Computed values

We ran RPBE on NaOsO3 [Pnma] and found that its theoretical smallest direct gap is 0.26 eV. Measurements on it find a band gap of 0.1 eV (extrapolated to 0 K, by optical conductivity).
We ran DD-RSH-CAM with spin-orbit coupling on antifluorite disodium selenide (geometry optimized at the r²SCAN+rVV10 level) and found that its theoretical smallest direct gap is 4.17 eV.